DFT results

indium osmium oxide (InOsO4) (P2_1/c) by r2SCAN => maximum local magnetic moment 1.11 μB, spontaneous magnetization 0.00 T, lowest energy among non-FM spin configurations, referenced to FM -261 meV per magnetic atom
tantalum tungsten carbide (Ta2W2C3) (R-3m) by r2SCAN => G-modulus 172.3 GPa, Young's modulus 439 GPa
yttrium thorium iron boride (YThFe2B2) (P4mm) by r2SCAN => total magnetic moment per atom 0.51 μ_B/atom
Y-Mg-Sn compound Y3MgSn2 (Pmmn) by r2SCAN => E_f -0.69 eV atom⁻¹
strontium lead oxide (Sr4PbO6) (R-3c) by HSE06 => total magnetic moment per atom 0.00 μ_B/atom
lithium palladium copper boride (Li3Pd12CuB2) (Cm) by r2SCAN => total magnetic moment per atom 0.00 μ_B/atom
Ni-Pt compound Ni2Pt3 (P4/m) by r2SCAN => maximum local magnetic moment 0.98 μB, spontaneous magnetization 0.49 T, absolute spin polarisation at the Fermi level 60 %, lowest energy among non-FM spin configurations, referenced to FM 33 meV per magnetic atom
monoclinic Cu2SiS3 (Cc) by HSE06 => calculated band gap 2.46 eV; vs lab value: band gap = 2.56 eV (powder)
zinc metasilicate (I-4m2) by r2SCAN => cell volume per atom 14.8 Å3/atom; vs lab value: ZnSiO3 (C2/c): volume = 11.05 Å³/atom (diffraction)
yttrium vanadium manganese carbide (Y2VMnC3) (Cm) by r2SCAN => maximum local magnetic moment 2.61 μB, spontaneous magnetization 0.00 T, absolute spin polarisation at the Fermi level 0.00 %, lowest energy among non-FM spin configurations, referenced to FM -57.6 meV per magnetic atom
barium tin niobium nitride (BaSnNbN3) (Cc) by r2SCAN => calculated band gap 1.97 eV
copper rhodium titanium oxide (Cu2RhTiO6) (P-1) by r2SCAN (remark: the magnetic order is undecided) => total magnetic moment per atom 0.00 μ_B/atom
In2VAsSe6 (Imma) by r2SCAN+rVV10 => density 5.44 g/cm3, E_hull (compound itself excluded from the hull) 59 meV atom⁻¹, E_coh per atom 3.52 eV atom⁻¹, density of states at the Fermi energy 0.15 per eV per atom
CuCdSi3As5 (Fdd2) by r2SCAN+rVV10 => E_f -0.11 eV atom⁻¹
Ti-W-Ir compound TiW4Ir3 (P-6m2) by r2SCAN => E_f -0.10 eV atom⁻¹
Hf-Cu compound Hf2Cu7 (C2/m) by the learned potential PET-MAD, at its own relaxed structure and not DFT's => equilibrium volume predicted by a machine-learned interatomic potential 13.55 Å3/atom, MLIP formation energy (MLIP-relaxed structures) -0.159 eV atom⁻¹, energy relative to competing phases from a machine-learning potential at its own optimized geometries 3 meV atom⁻¹